Simulation summary

Compound  Symmetry  Functional  Remark  Cell volume per atom [Å³ per atom]  measured
tetragonal dimanganese antimonide  -  SCAN  -  18.1  volume 18.17 Å³/atom (diffraction)
Br9Rb3Sb2  P-3m1  PBEsol  -  35.7  volume 37.89 Å³/atom (diffraction)
lithium borohydride  Pnma  optB88-vdW  -  8.4  -
3C-SiC  F-43m  PBE  -  10.5  volume 10.35 Å³/atom (diffraction)
spinel mercury chromium selenide  -  rVV10  -  23.5  -
Cs3Cu2I5  Pnma  revPBE+D3  -  42.3  volume 42.61 Å³/atom (diffraction)
Heusler CuRh2Sn  -  PET-MAD (a learned potential that was trained on r²SCAN), at its own relaxed structure and not DFT's  -  14.6  volume 14.51 Å³/atom (diffraction)
NaCl-type lanthanum nitride  -  HSE06  -  18.5  volume 18.30 Å³/atom (diffraction)
wolframite-type manganese molybdate  -  revPBE+D3  D3 may have made this false  11.1  MnMoO4 (C2/m): volume 14.23 Å³/atom (diffraction)
L21 NbNi2Sn  -  rVV10  -  15.2  volume 14.58 Å³/atom (diffraction)
GaV4S8  F-43m  MS2  -  18.3  volume 17.34 Å³/atom (diffraction)
orthorhombic lead chloride  -  PBE  -  28.2  volume 25.91 Å³/atom (diffraction)
scheelite-type barium tungstate  -  PBEsol, at 300 K with vibrations, on the crystal relaxed again in that  -  16.7  -
hexaindium heptasulfide  P21/m  r2SCAN  -  23.4  volume 22.86 Å³/atom (diffraction)
Mn3Sn  P63/mmc  PBE0  -  18.4  volume 15.77 Å³/atom (diffraction)
monoclinic strontium chromate  -  HSE06  -  14.5  volume 14.26 Å³/atom (diffraction)